1. hexagonal CS2 (P6_3/mmc, #194), under an applied pressure of 1.5 GPa: SCAN (remark: doubtful: it includes the strain energy of another functional's geometry) relative enthalpy ΔH vs. the P42/mnm polymorph 1463 meV/atom
2. rutile O2Sn, +1.5% isotropic strain within the (100) plane: HSE volume per atom 12 A^3/atom; vs measured: unstrained O2Sn (P42/mnm): volume = 11.92 Å³/atom (diffraction)
3. orthorhombic Cl2F3GeI (Cmce, #64): LDA orientationally averaged effective hole mass (harmonic average) 1.395 m_0
4. orthorhombic HgMgS3Zn (Imm2, #44): GGA-PBEsol computed minimum direct band gap 1.211 eV